Q: What does LDA give for MnInAl2 (#139)?
A: The average DOS within approximately ±0.2 eV of the Fermi level is 0.501 states/eV per atom, the mean magnitude of the group velocity on the Fermi surface is 2.926 10⁵ m/s, the electron spin polarization in an energy window around EF is 2.62 %, the Hill shear modulus is 46.34 GPa, the Hill-averaged Young's modulus is 122.2 GPa and the elastic constant C11 is 170.4 GPa.

Task: estimate the HSE06 result for CdHgZn6Te8 (#8) (under uniaxial strain of +3% in the [010] direction, other dimensions fixed).
Answer: theoretical min. direct gap 1.390 eV

Task: estimate the r2SCAN result for SnTe (Pm-3m) (at 4 GPa).
Answer: volume 27 A^3/atom
In the lab, SnTe (Fm-3m) at ambient pressure shows a volume of 31.55 Å³/atom (diffraction).

Q: What does PBEsol give for BaGe4O9 (barium tetragermanate) (#150) (-0.8% isotropic strain within the (11-20) plane) (remark: without LO-TO splitting)?
A: The highest phonon wavenumber at q = 0 (without LO–TO splitting) is 875 1/cm.